Computed values

Ru₃Ir₃Nb₂ (P3̄m1, No. 164) was studied in GGA-PBEsol, where its ΔHf equals -0.4 eV atom⁻¹. Within GGA-PBEsol, Al₄GaBP₆ (Cm, No. 8) (+3% axial strain along [010] at fixed cross-section) is found to have a computed Eg^dir of 0.971 eV. Within SCAN+rVV10, VGdO₄ (P4/nbm, No. 125) is found to have a magnetization M of 1.2 μB per atom. Within GGA-PBEsol, MoP (P6₃/mmc, No. 194) ((0001) in-plane biaxial strain of -1%) is found to have a cell volume per atom of 14 Å³ per atom. In the lab, unstrained MoP (P-6m2) shows a volume of 14.35 Å³/atom (diffraction). C₂₂H₁₂N₂O₂S (P1̄, No. 2) was studied in rVV10, where its longest H–X distance (X = first-shell neighbor) equals 1.092 Å. ordered Ba₀.₂₅Ca₀.₇₅Te (Cmmm, No. 65) was studied in GGA-PBEsol, where its cell volume per atom equals 34 Å³ per atom. Ga₄PAsSb₂ (Amm2, No. 38) (P = 1 GPa) was studied in HSE, where its computed band-gap energy equals 0.8 eV. KRbCs₄Sb₂ (P6̄m2, No. 187) was studied in r²SCAN, where its ΔHf equals -0.5 eV atom⁻¹. V6Ni3Pt (Amm2) (at 8 GPa) was studied in SG4, where its cell volume per atom equals 12 Å³ per atom. Within rev-vdW-DF2, Ga₇InTe₂Se₆ (P3m1, No. 156) ((0001) in-plane biaxial strain of +0.8%) is found to have an E_strained − E_unstrained of 0.860 meV/atom and an average in-plane stress (tensile positive) of 0.718 GPa. NbMoSe4 (Pmma) was studied in rev-vdW-DF2, where its D(E) averaged from about 0.4 eV below to about 0.4 eV above EF equals 0.573 states/eV per atom. GaAgSc (P6̄m2, No. 187) was studied in OFR2, where its spectral reflectance at 589 nm equals 51.99 %, its n(589 nm) equals 2.165, its k (589 nm) equals 2.832, its n(193 nm) equals 1.200 and its k (193 nm) equals 2.158. Within GGA-PBEsol, PtPd2Zn6 (C2/m) (-2.25% biaxial strain in the (001) plane, other dimensions held) is found to have a computed band-gap energy of 0.0 eV. NiCr2SnO6 (R3) (-1.5% biaxial strain in the (11-20) plane) was studied in GGA-PBEsol, where its magnetization M equals 0.4 μB per atom. Within MACE-MPA-0 (machine-learned potential), Fe5Ir (Cmmm) is found to have a wavenumber of the lowest-lying optical phonon at the Brillouin zone centre (negative if imaginary) of 127.0 cm^-1. Within GGA-PBEsol, TaTi (P4/nmm) (-3% biaxial strain in the (100) plane) is found to have a cell volume per atom of 17 Å³ per atom. Within MACE-MPA-0+D3(BJ) (machine-learned potential), SnH₃Br (Cmc2₁, No. 36) (remark: doubtful: it relaxed to a cell whose proportions differ from the given one's by over 8%) is found to have a cell volume per atom of 19 Å³ per atom. GaAl₄P₃As₂ (Cm, No. 8) was studied in GGA-PBEsol (remark: doubtful), where its conduction-band effective mass equals 0.32 mₑ. Within HSE, Sc3HfZn4 (P4/mmm) is found to have a wavenumber of the lowest-lying optical phonon at the Brillouin zone centre (negative if imaginary) of 75.02 cm^-1. Ni₂PtCo (I4̄m2, No. 119) was studied in r²SCAN, where its ΔHf equals -0.1 eV atom⁻¹. In4Al2NAs5 (P3m1) was studied in TASK (remark: doubtful: so small a gap may close between the k-points), where its median of the optical transition energies equals 4.735 eV. Within SCAN, Re3Ir (Pm-3m) (-1% biaxial strain in the (001) plane) is found to have a cell volume per atom of 14 Å³ per atom. Within PET-MAD-S 1.6 (machine-learned potential), In₂Pt₁₂ZrHf (I4/mmm, No. 139) ((110) in-plane biaxial strain of +3%) is found to have an E_strained − E_unstrained of 20.80 meV/atom and an average in-plane stress (tensile positive) of 6.743 GPa. Y₃N₂ (R3̄m, No. 166) was studied in HSE (remark: doubtful: the cell is unstable against strain in DFT), where its elastic stiffness coefficient c11 equals 221.6 GPa, its elastic stiffness coefficient c12 equals 62.19 GPa, its elastic stiffness coefficient c13 equals 32.77 GPa, its elastic stiffness coefficient c33 equals 205.4 GPa and its elastic stiffness coefficient c44 equals -17.42 GPa. Ga7AlTe2Se6 (P3m1) (+1% uniaxial strain along [1-100]) was studied in GLLB-SC, where its hole effective mass (harmonic mean over directions) equals 0.352 mₑ. A sheet of MgCl2 (+0.5% biaxial strain in its plane) was studied in PET-MAD-S 1.6 (machine-learned potential), where its E_strained − E_unstrained equals 0.309 meV/atom and its avg. in-plane σ2D (tension > 0) equals 0.255 N/m. SrPdSn2 (Cmcm) was studied in HSE, where its D(E) averaged from about 0.2 eV below to about 0.2 eV above EF equals 0.341 states/eV per atom, its VRH shear modulus G equals 26.18 GPa, its VRH-averaged elastic modulus E equals 68.59 GPa, its Poisson's ratio (Voigt–Reuss–Hill average) equals 0.310, its polycrystalline longitudinal sound velocity equals 3.724 km/s and its S-wave velocity of the polycrystalline material equals 1.955 km/s. Within PET-OMat-S (machine-learned potential), ordered Hg₀.₂₅Zn₀.₇₅Se (P4̄m2, No. 115) (remark: without LO-TO splitting) is found to have a maximum zone-center phonon frequency (no LO-TO splitting) of 216 cm^-1. Cr₂HgO₄ (I4₁/amd, No. 141) was studied in evGW0@r²SCAN, where its computed Eg^dir equals 2.345 eV. RhNi3Cu4 (I4/mmm) was studied in r²SCAN, where its cell length a equals 3.558 Å, its c-axis lattice parameter equals 14.44 Å, its volumetric mass density equals 9.687 g/cm^3, its ⟨dNN⟩ equals 2.493 Å, its shortest Cu nearest-neighbour distance equals 2.485 Å and its longest Cu–X distance (X = first-shell neighbor) equals 2.581 Å. PtCoBr₆ (C2/m, No. 12) (moments aligned ferromagnetically) was studied in DFT-LDA, where its magnetization M equals 0.4 μB per atom. Within r²SCAN, NbZnAgO₄ (I4̄, No. 82) (in the unit cell of AgZnVO₄) is found to have a computed Eg^dir of 2.996 eV.